compound & symmetry & system & theory & remark & computed electronic band gap [eV] & experiment \\
\hline
alpha-quartz silicon(IV) oxide & - & +3% uniaxial deformation along [1$\bar{1}$00] & PBE & - & 5.57 & unstrained SiO2 (quartz, P3121): band gap 9.0 eV (approximate) \\
4H-carborundum & - & +1.5% (0001) biaxial strain, out-of-plane dimension fixed & GW (G₀W₀@PBE) & - & 3.03 & unstrained SiC (4H, P63mc): band gap 3.26 eV (indirect) \\
copper indium ditelluride (CuInTe$_2$) & R3m & - & optB88-vdW & - & 0.00 & CuInTe2 (chalcopyrite, I-42d): band gap 0.95 eV (298 K) \\
C$_6$Si$_5$Sn & Cm & - & HSE06 & - & 2.92 & - \\
cadmium monoxide (CdO) & Fm$\bar{3}$m & - & r2SCAN0 & - & 1.82 & optical gap 2.1 eV (mostly optical gaps, may exceed electronic gap) \\
Cd$_3$Se$_2$Te & P3m1 & applied [1$\bar{1}$00]–[11$\bar{2}$0] shear of +2.4% & PBE & doubtful: the gap is so narrow that the bands may be crossed or inverted & 0.02 & - \\
HfSe$_4$Sn & - & freestanding sheet, lattice fixed to that of HfSnS$_4$ & revPBE & - & 0.00 & - \\
CuH$_{12}$N$_2$O$_6$Sn & P$\bar{1}$ & +3% (100) biaxial strain, out-of-plane dimension fixed & MS2 & - & 2.08 & - \\
Sn3Ge5 & Pm & - & RPBE & - & 0.00 & - \\
NbSi$_6$Ta$_2$ & C222 & - & WC & - & 0.00 & - \\
CoFe & R$\bar{3}$m & - & rSCAN & doubtful: it relaxed to a cell whose proportions differ from the given one's by over 8% & 0.00 & CoFe (phase not stated): band gap 0 eV (metallic, no gap) \\
Bi2O2Se & I4/mmm & +2.4% biaxial strain in the (110) plane & GLLB-SC & - & 1.58 & - \\
NbO$_5$Ta & Pmm2 & applied [100]–[010] shear of +2.4% & HSE06@PBE & - & 3.88 & - \\
GeSi$_3$ & R3m & +4.5% (0001) biaxial strain, out-of-plane dimension fixed & HSE06@PBE & - & 0.68 & - \\
calcium dibromide (CaBr$_2$) & Pnnm & lattice fixed to that of CaCl$_2$ & HSE06@PBE & - & 5.73 & - \\
MgNb3 & Fm-3m & - & PBEsol & - & 0.00 & - \\
GaInO$_2$ & R3m & - & HSE06@PBE & - & 0.58 & - \\
zinc-blende boron monophosphide & F$\bar{4}$3m & -3% biaxial strain parallel to (001) & GW (G₀W₀@PBE) & - & 1.49 & unstrained BP (F-43m): band gap 2.0 eV (300 K) \\
Mg$_2$O$_3$Zn & P$\bar{3}$m1 & +2.4% biaxial strain parallel to (0001) & r2SCAN+D4 & - & 3.64 & - \\
rhombohedral double perovskite Ba$_2$BiO$_6$Ta & - & +3% biaxial strain parallel to (10$\bar{1}$0) & PBEsol & - & 2.30 & Ba2BiO6Ta (R-3): band gap 3.2 eV (film, 40 nm, optical absorption) \\
InO$_7$ScSi$_2$ & C2/m & - & HSE06 & - & 5.44 & - \\
niobium iron antimonide (NbFeSb) & F$\bar{4}$3m & - & HSE03 & - & 1.11 & band gap 0.51 eV (at an unstated temperature, from high-temperature transport measurements) \\
CMo$_2$Nb$_2$P$_3$ & P3m1 & - & vdW-DF & - & 0.00 & - \\
As$_2$MnNiS$_6$ & C2 & - & rev-vdW-DF2 & - & 0.00 & - \\
HfO2 & P42/nmc & - & GW (G₀W₀@PBE) & - & 6.05 & HfO2 (phase not stated): band gap 5.68 eV (approximate value) \\
Al$_4$CdO$_8$Zn & Cm & applied [010]–[100] shear of +3.38% & PBEsol & - & 1.97 & - \\
AgAu$_2$N & P4/mmm & -0.5% biaxial strain parallel to (001) & HSE06+D3(BJ) & - & 0.58 & - \\
Cd$_3$S$_3$SeZn & R3m & - & HSE06@PBE & - & 2.06 & - \\
Ge$_2$SbTe$_5$Y & P3m1 & lattice fixed to that of ScGe$_2$SbTe$_5$ & HSE06 & - & 0.68 & - \\
La2CdSnO6 & P21/c & +1.2% shear strain between [100] and [010] & PBEsol & - & 1.32 & - \\
N$_4$Ti$_3$Zr & Cmmm & +1.6% (001) biaxial strain, out-of-plane dimension fixed & r2SCAN & - & 0.00 & - \\
MoO$_6$Pb$_2$Ti & I4/m & - & HSE06 & - & 0.00 & - \\